Task: estimate the PET-OMat-S (machine-learned potential) result for RuNi₃Sn₄ in R3, #146 (remark: without LO-TO splitting).
Answer: ω_max(Γ) 208 cm^-1

Task: estimate the MACE-MPA-0 (machine-learned potential) result for HfTi₃Nb₂N₆ in P3m1, #156 (remark: without LO-TO splitting).
Answer: ω_max(Γ) 554 cm^-1

Q: What does PET-MAD-S 1.6 (machine-learned potential) give for HfSi₃C₂Ge₂ in P3m1, #156 (remark: without LO-TO splitting)?
A: The ω_max(Γ) is 839 cm^-1.

Task: estimate the PET-OMat-S (machine-learned potential) result for Te₂MoO₉ in P4/mmm, #123 (remark: without LO-TO splitting).
Answer: ω_max(Γ) 824 cm^-1

Q: What does MACE-MPA-0 (machine-learned potential) give for InAl2GaS6 in R3 (remark: without LO-TO splitting)?
A: The ω_max(Γ) is 340 cm^-1.

Task: estimate the CHGNet 0.3.0 (machine-learned potential) result for CsCl-type LiAu in Pm-3m, #221 (remark: without LO-TO splitting).
Answer: ω_max(Γ) 195 cm^-1

Task: estimate the SevenNet-l3i5 (machine-learned potential) result for CdZrF6 in R-3m (remark: without LO-TO splitting).
Answer: ω_max(Γ) 594 cm^-1

In the lab, unstrained HfO2 (P21/c) shows a highest zone-centre phonon of 773 cm⁻¹ (Raman scattering).
Q: What does DFT (PBEsol) give for rutile HfO₂ (+2% strain applied along the [110] axis) (remark: without LO-TO splitting)?
A: The ω_max(Γ) is 783 cm^-1.

Q: What does PET-OMAD-S (machine-learned potential) give for InAlB₂N₄ in R3m, #160 (remark: without LO-TO splitting)?
A: The ω_max(Γ) is 1193 cm^-1.

Task: estimate the PET-OMAD-S (machine-learned potential) result for MgCdTe₂ in P4/mmm, #123 (-0.5% strain applied along the [001] axis) (remark: without LO-TO splitting).
Answer: ω_max(Γ) 171 cm^-1

When ZnS (F-43m) is measured, the highest zone-centre phonon is 278 cm⁻¹ (at 16 K, by Raman scattering).
Q: What does DFT (PBE) give for zinc-blende ZnS (remark: without LO-TO splitting)?
A: The ω_max(Γ) is 261 cm^-1.

Q: What does SevenNet-l3i5 (machine-learned potential) give for EuGeSb₂ in P3m1, #156 (remark: doubtful: it relaxed to a cell whose proportions differ from the given one's by over 8%; without LO-TO splitting)?
A: The ω_max(Γ) is 217 cm^-1.